Computed values

Q: What does revTPSS give for tetragonal Cr5Ge3 [#140]?
A: The E_f is -0.07 eV atom⁻¹.

Task: estimate the PET-OMAD, harmonic, on a structure that the potential relaxed and DFT didn't result for monoclinic TiS3 [#11] (remark: without LO-TO splitting).
Answer: ω_max(Γ) 531 cm^-1
Measurements on it find a highest zone-centre phonon of 556 cm⁻¹ (monoclinic, 300 K, Raman spectroscopy).

Q: What does HSE06, corrected for spin-orbit coupling give for TiAu2 [I4/mmm]?
A: The E_f is -0.49 eV atom⁻¹.

Q: What does G0W0 from r2SCAN, plus r2SCAN's shift by spin-orbit coupling give for yellow-phase CsPbI3 (based on the r²SCAN-rVV10 crystal structure)?
A: The calculated energy band gap is 3.29 eV.

Q: What does vdW-DF-cx give for cubic Laves phase ZrZn2?
A: The total magnetic moment per atom is 0.27 μ_B/atom.
As measured, it has a saturation moment per atom of 0.04 μB (ground state).

Q: What does HSE give for rock-salt NaF (remark: of the electrons alone, at long wavelengths)?
A: The optical refractive index is 1.33 and the birefringence is 0.000.
As measured, NaF (Fm-3m) has a refractive index of 1.34 (average index).

Task: estimate the AM05 result for tetragonal In [#139].
Answer: K_0 44 GPa
Experimentally, In (I4/mmm) has a bulk modulus of 39.23 GPa (298 K).

Task: estimate the vdW-DF3-opt2 result for hexagonal Pd2Si.
Answer: total magnetic moment per atom 0.00 μ_B/atom